ytterbium dititanate in Fd-3m / HSEsol / bulk modulus: 222 GPa; vs experiment: bulk modulus 219 GPa (high-pressure X-ray diffraction)
trichromium dicarbide in Pnma / RPBE / bulk modulus: 305 GPa; vs experiment: bulk modulus 319 GPa (polycrystal, ultrasonic interferometry)
sodium trifluoromanganate in Pnma / B3LYP / bulk modulus: 63 GPa
AlB2-type HfB2 in P6/mmm, on the r2SCAN structure / RPA / bulk modulus: 262 GPa; vs experiment: bulk modulus 210 GPa (298 K, derived from measured Young's and shear moduli; common value for TiB2, ZrB2 and HfB2)
AlB2-type zirconium boride in P6/mmm / r2SCANh / bulk modulus: 248 GPa; vs experiment: bulk modulus 218 GPa
rock-salt BaS in Fm-3m / r2SCAN+D4 / bulk modulus: 46 GPa; vs experiment: bulk modulus 55.1 GPa (diamond-anvil powder XRD)
rutile cobalt difluoride / PBEsol, Reuss's bound at 300 K, on the crystal relaxed again in that / bulk modulus: 110 GPa; vs experiment: bulk modulus 110.41 GPa (rutile, 298 K, adiabatic, Hill average from single-crystal elastic constants, ultrasonic pulse)
Ta4AlC3 MAX phase / r2SCAN, Reuss's bound at 300 K / bulk modulus: 240 GPa; vs experiment: bulk modulus 260 GPa